First-principles data

1. La3Si2N3O4 (Immm): PBE mean atomic volume 12.1 A^3/atom
2. rutile (TiO2), at 5 GPa: Buckingham (force field) mean atomic volume 9.9 A^3/atom; vs measured: TiO2 (P42/mnm) at ambient pressure: volume 10.39 Å³/atom (300 K, diffraction)
3. zinc-blende ScN (F-43m), at 4.5 GPa: MACE-MPA-0 (machine-learned potential) mean atomic volume 14.3 A^3/atom; vs measured: ScN (Fm-3m) at ambient pressure: volume 10.94 Å³/atom (diffraction)
4. Na2BaSnO4 (P-6m2): PBE mean atomic volume 18.1 A^3/atom
5. PrFe4Co2P6 (Cmcm): PBE mean atomic volume 12.8 A^3/atom
6. MgCdZn2O4 (P3m1), under uniaxial strain of -2% in the [11-20] direction: PET-OMAD-S (machine-learned potential) mean atomic volume 12.8 A^3/atom
7. Y2HfTiO7 (Cm), -1% biaxial strain parallel to (010): SevenNet-l3i5+D3(BJ) (machine-learned potential) mean atomic volume 15.5 A^3/atom
8. CaC2 (P-1), initial structure: P-1, variant 2: PBEsol mean atomic volume 15.8 A^3/atom; vs measured: CaC2 (Pn-3m): volume 15.68 Å³/atom (diffraction)
9. Cs3Rb3O2Br2 (Fmmm): SevenNet-0+D3(BJ) (machine-learned potential) mean atomic volume 35.7 A^3/atom
10. rutile SnO2 (P42/mnm): LDA mean atomic volume 11.9 A^3/atom; vs measured: volume 11.92 Å³/atom (diffraction)
11. β-MnO2 (P4_2/mnm), -1.2% biaxial strain parallel to (001): MACE-MPA-0 (machine-learned potential) mean atomic volume 9.6 A^3/atom; vs measured: unstrained MnO2 (P42/mnm): volume 9.24 Å³/atom (diffraction)
12. BaNi2PAs (P4mm), under uniaxial strain of -0.8% in the [110] direction: MACE-MPA-0 (machine-learned potential) mean atomic volume 19.3 A^3/atom
13. NiPt (P2): MACE-MPA-0 (machine-learned potential) mean atomic volume 13.6 A^3/atom
14. FeCu3Co4Mn4Ni4 (I4mm), at 10 GPa: PBE mean atomic volume 11.0 A^3/atom
15. Na3AuI4 (R-3m): PBE+D3(BJ) mean atomic volume 31.1 A^3/atom
16. MnRu2Al (I4/mmm): PET-OMat-S (machine-learned potential) mean atomic volume 13.2 A^3/atom
17. Ca2SnPBr3 (P4/mmm): rev-vdW-DF2 mean atomic volume 29.1 A^3/atom
18. BiSi2TaO8 (I-4m2): MACE-MPA-0 (machine-learned potential) mean atomic volume 11.9 A^3/atom
19. CuPt-ordered In2PAs, under uniaxial strain of -1% in the [0001] direction: PET-OMAD-S (machine-learned potential) mean atomic volume 26.6 A^3/atom
20. xenotime YPO4 (I4_1/amd): PBEsol mean atomic volume 11.9 A^3/atom; vs measured: volume 11.87 Å³/atom (diffraction)
21. SnCl4 (P2/c): PET-OMAD-S+D3(BJ) (machine-learned potential) mean atomic volume 25.1 A^3/atom
22. SiGe (P3m1), under uniaxial strain of -0.75% in the [0001] direction: PET-OMat-S (machine-learned potential) mean atomic volume 21.9 A^3/atom
23. GaSb: PW91 mean atomic volume 30.0 A^3/atom
24. MoWN2 (P-6): SevenNet-l3i5 (machine-learned potential) mean atomic volume 11.0 A^3/atom
25. YAl3O6 (C2/m), +0.75% biaxial strain parallel to (001): MACE-MPA-0 (machine-learned potential) mean atomic volume 11.8 A^3/atom
26. MnFePtPd (P4mm): PBEsol mean atomic volume 13.9 A^3/atom
27. Ca2OsH6 (Fm-3m): PET-OMAD-S (machine-learned potential) mean atomic volume 10.1 A^3/atom
28. Hf3TiO8 (P2/m), at 3 GPa: PET-MAD-S 1.6 (machine-learned potential) mean atomic volume 11.8 A^3/atom
29. Al2GaNP2 (P3m1): PET-OMat-S (machine-learned potential) mean atomic volume 17.7 A^3/atom
30. perovskite CsCdF3, under uniaxial strain of +2% in the [110] direction: PET-MAD-S 1.6+D3(BJ) (machine-learned potential) mean atomic volume 17.8 A^3/atom
31. Ag2FBr (P4/mmm): LDA mean atomic volume 18.2 A^3/atom
32. ZnGeN2 (R3m), +0.8% biaxial strain parallel to (0001): PET-MAD-S 1.6 (machine-learned potential) mean atomic volume 11.7 A^3/atom; vs measured: unstrained ZnGeN2 (Pna21): volume 11.40 Å³/atom (diffraction)